tetragonal La$_4$Ni$_3$O$_{10}$ [I4/mmm, #139] | DFT (PBEsol) | mean atomic volume 11.6 Å3/atom; vs lab value: La4Ni3O10 (Cmce): volume 12.16 Å³/atom (diffraction)
cubic Ti$_3$CrN$_4$ [Pm$\bar{3}$m, #221] | DFT (r2SCAN) | mean atomic volume 9.4 Å3/atom
hexagonal HgAl$_3$ [P$\bar{6}$m2, #187] | DFT (LDA) | mean atomic volume 17.5 Å3/atom
rhombohedral ordered In$_{0.5}$Ga$_{0.25}$Al$_{0.25}$Sb [R3m, #160], -0.5% uniaxial strain along [11-20] | DFT (LDA) | mean atomic volume 30.8 Å3/atom
CdZn3Te4 [Cm], -0.75% biaxial strain in the (001) plane | DFT (PBEsol) | mean atomic volume 29.2 Å3/atom
wurtzite GaN, +2.4% biaxial strain in the (10-10) plane | Tersoff (force field) | mean atomic volume 11.7 Å3/atom; vs lab value: unstrained GaN (P63mc): volume 11.52 Å³/atom (diffraction)
orthorhombic ordered CuIn$_{0.5}$Al$_{0.5}$O$_2$ [Imm2, #44], +1% biaxial strain in the (100) plane | DFT (PBE) | mean atomic volume 12.4 Å3/atom
orthorhombic ScTaO$_4$ [Cmc2$_1$, #36], at 10 GPa | DFT (PBEsol) | mean atomic volume 11.6 Å3/atom
Sr3ZrTi2O9 [P4/mmm], +2.4% biaxial strain in the (001) plane | DFT (PBE) | mean atomic volume 13.5 Å3/atom
CuAu-ordered InGaSb2 [P-4m2] | r²SCAN+D3(BJ) | mean atomic volume 31.4 Å3/atom
zinc-blende Sn$_{0.5}$Si$_{0.5}$, -3% biaxial strain in the (111) plane | PBE+D3 | mean atomic volume 26.6 Å3/atom
fluorite-type SnO$_2$ [Fm$\bar{3}$m, #225] | DFT (PBEsol) | mean atomic volume 11.0 Å3/atom; vs lab value: SnO2 (P42/mnm): volume 11.92 Å³/atom (diffraction)